Calculated properties

crystal & space group & system & functional & remark & result & experiment \\
\hline
tetragonal SrLaNi2N2 & P-4m2 & - & HSE & - & E_f -0.74 eV atom⁻¹ & - \\
alpha-BiFeO3 & - & - & HSE & - & mean atomic volume 12.6 Å^3/atom & volume = 12.46 Å³/atom (298 K, diffraction) \\
Ag3SbTe4 & C2/m & - & MS0 & - & density of states within about 0.4 eV of the Fermi energy 0.393 states/eV per atom & - \\
NaPtPS4 & I4/mcm & - & optB88-vdW & - & average electron effective mass 0.54 m_e & - \\
monoclinic Cs2SrSn2Se2S2 & C2/m & - & optB88-vdW & - & hole eff. mass (directional harmonic avg.) 0.858 m_e; isotropic shear modulus μ (Hill approximation) 9.75 GPa; Hill-averaged Young's modulus 25.29 GPa; Γ-point frequency of the computational cell's topmost phonon branch 257.1 cm^-1; ν (Hill average) 0.296; isotropic aggregate V_P 2.794 km s⁻¹ & - \\
tetragonal Al3SbAs2 & I-4m2 & - & HSE & - & calculated smallest valence-to-conduction band gap at the same k-point 1.880 eV & - \\
CoIrPt8 & P4/m & - & HSE & doubtful & Γ-point frequency of the computational cell's topmost phonon branch 199.0 cm^-1 & - \\
orthorhombic Mn2RhB2 & Cmmm & - & HSE12s & - & magnetic moment 1.72 μ_B/atom & - \\
monoclinic BiSb3S4Te2 & Cm & +2% uniaxial strain along [010], other dimensions held & r2SCAN+D3(BJ) & - & elastic strain energy 3.030 meV/atom; tension-positive uniaxial stress 1.726 GPa & - \\
Nb2Mo2CN2 & Imm2 & - & r2SCAN+SOC & - & mean atomic volume 11.5 Å^3/atom & - \\
triclinic V2Al2Zn & P-1 & - & PET-OMat-S (machine-learned potential) & - & Γ-point frequency of the computational cell's topmost phonon branch 331.9 cm^-1 & - \\
rhombohedral In7As2Sb5 & R3m & +1.5% uniaxial strain along [11-20] & r²SCAN & without LO-TO splitting & top zone-centre optical mode 207 cm^-1 & - \\